Simulation summary

Compound	Symmetry	System	Theory	Result	measured
As1 Sb2 Se3 Y6	C2/m	-	r²SCAN+rVV10	resistivity–mean free path product along the worst axis 28.1 ×10⁻¹⁶ Ω m²	-
Ba1 Fe2 Se3	Pm	-	r²SCAN+rVV10	maximum spin moment within an atomic sphere 3.17 Bohr magnetons	Ba1 Fe2 Se3 (orthorhombic Pnma): ordered moment = 2.8 μB (powder, for Fe, neutron scattering)
V2CS	R-3m	-	r2SCAN	electronic DOS at the Fermi energy 0.43 per eV per atom	-
Fe1 Ir1	C2/m	193Ir nuclear gamma resonance (NGR) spectrum	r2SCAN	Ir isomer shift δ (vs. Ir metal) 0.66 mm/s	-